First-principles data

- FeCoF4 (Cmmm, orthorhombic), under uniaxial strain of -2.4% in the [010] direction, other dimensions fixed: SCAN magnetic moment per atom 0.17 μB/atom
- HgCr2O5 (Cmcm, orthorhombic): r2SCAN magnetic moment per atom 0.00 μB/atom
- Ba2VO4 (P2_1/c, monoclinic): PBE+U magnetic moment per atom 0.14 μB/atom
- Zr2VRu3Si3 (Amm2, orthorhombic), (001) biaxial strain, ε = -1.2%: PBE magnetic moment per atom 0.11 μB/atom
- Sn2VSe6, sheet, +3% biaxial strain in its plane: PBEsol magnetic moment per atom 0.08 μB/atom
- manganese(II) chloride (R-3m, rhombohedral), lattice parameters set to CoCl2 values: HSE06 magnetic moment per atom 1.67 μB/atom
- Ba2TiRuO6 (Pmm2, orthorhombic): LDA magnetic moment per atom 0.00 μB/atom
- FeCoPtNi (Pm, monoclinic): PBEsol magnetic moment per atom 1.31 μB/atom [measured: Fe0.25Co0.25Ni0.25Pt0.25 (alloy, Fm-3m): saturation moment per atom 1.456 μB (50 K, isothermal magnetization curve)]
- La3FeAl2O9 (P4/mmm), at 8 GPa: PBEsol (remark: doubtful: the k-mesh, or the interpolation on it, may be too coarse) magnetic moment per atom 0.16 μB/atom
- FePt2Ni9 (P4/mmm, tetragonal), under uniaxial strain of +2% in the [001] direction, other dimensions fixed: LDA magnetic moment per atom 0.75 μB/atom
- cobalt(II) iodide (P-3m1, trigonal): LDA magnetic moment per atom 0.34 μB/atom
- FeCo7 (P4/mmm), -1.5% uniaxial strain along [100], other dimensions held: PBE magnetic moment per atom 1.71 μB/atom
- MoTiTe4 (P4/mmm, tetragonal), (001) biaxial strain, ε = -0.75%: WC magnetic moment per atom 0.38 μB/atom
- RuCo3Si4 (R3), +1.5% shear strain between [0001] and [1-100]: PBEsol magnetic moment per atom 0.10 μB/atom
- NbMnFe4 (P-6m2): PBEsol magnetic moment per atom 1.37 μB/atom
- TiCo2Ta (P4/mmm), +3.6% shear strain between [001] and [110]: rSCAN magnetic moment per atom 0.01 μB/atom
- lutetium chromite (Pnma, orthorhombic): PBE0 (remark: not the ground state) magnetic moment per atom 0.60 μB/atom
- antiperovskite Gd3AlC: revPBE magnetic moment per atom 4.27 μB/atom
- Bi2RuFeO6 (C2/m), at 3 GPa: HSE03 magnetic moment per atom 0.60 μB/atom
- CoPtPdMn (Pmmm, orthorhombic), uniaxial strain ε = -0.8% along [010]: PBE magnetic moment per atom 0.00 μB/atom
- Heusler MnRh2Sn: PBE magnetic moment per atom 1.19 μB/atom [measured: saturation moment per atom 0.775 μB (L2_1)]
- MgCu6O7 (C2/m, monoclinic): PBEsol magnetic moment per atom 0.08 μB/atom
- HfVSe4 (Cmmm, orthorhombic): r2SCAN magnetic moment per atom 0.19 μB/atom
- Cs2Mg5V2Sn (I4/mmm, tetragonal): PBE magnetic moment per atom 0.00 μB/atom